DFT results

cubic TiNiSi in F-43m
functional: PET-OMat-S (machine-learned potential)
lowest ω_opt(Γ) (< 0 if imaginary): 292.8 cm⁻¹

La2ScAlO6 in Fm-3m
functional: DFT-r2SCAN
formation enthalpy: -3.71 eV/atom

monoclinic Ta₂WMoS₈ in Cm
functional: r²SCAN+D3(BJ)
electronic DOS in a window of about ±0.4 eV centered on the Fermi energy: 0.370 states/eV per atom

B2 ZrRu, at 8 GPa
functional: PET-OMat-S (machine-learned potential)
mean atomic volume: 16.8 Å³ per atom
experiment: ZrRu (Pm-3m) at ambient pressure: volume = 17.21 Å³/atom (diffraction)